DFT results

Si3CGe2 (P3m1, No. 156); LDA; bulk modulus B 100 GPa
Ga4N3F3 (C2); GGA-PBE; m_e* 0.18 mₑ
WMoBi2I2 (P-6m2, No. 187); SevenNet-0 (machine-learned potential) (remark: doubtful: it includes the strain energy of another functional's geometry); enthalpy of formation 0.4 eV per atom
Ti2WCN2 (P3m1, No. 156); PET-OMAD-S (machine-learned potential); enthalpy of formation -1.2 eV per atom
KLiBi2O6 (R32, No. 155); LDA; calculated electronic band gap 0.3 eV
Al6ScInN8 (R-3m, No. 166), under biaxial strain of +1% in the (0001) plane; GGA-PBE; calculated lowest direct band-gap energy E_dir 2.275 eV
Y2CH2 (I-4m2, No. 119); rev-vdW-DF2; hole effective mass (harmonic mean over directions) 0.450 mₑ
GeBi4Te7 (P-3m1); PBE0@PBE; calculated electronic band gap 1.1 eV; vs experiment: band gap 0.21 eV (powder, temperature dependence of resistivity in the intrinsic region)
Ti2HfCN2 (Immm, No. 71), under biaxial strain of -0.8% in the (100) plane; PET-OMat-S (machine-learned potential); strain energy per atom 2.200 meV/atom; average in-plane stress (σ_xx + σ_yy)/2 (tensile > 0) -4.136 GPa
hexagonal ZnTe (P6_3mc, No. 186); PBE0@PBE; calculated lowest direct band-gap energy E_dir 2.916 eV; vs experiment: ZnTe (P63mc): band gap 2.3 eV (nanostructure, micro-photoluminescence of single nanowires at room temperature)
AuCu3Sn4 (P2/m, No. 10), +3% strain along [100], no Poisson relaxation; vdW-DF-cx (remark: doubtful: the k-mesh, or the interpolation on it, may be too coarse); DOS within ~0.2 eV of E_F 0.346 states/eV per atom
HgGa2S4 (Fmm2); PET-MAD-S 1.6+D3(BJ) (machine-learned potential); total-energy difference E − E(ordered I-4) 16.38 meV/atom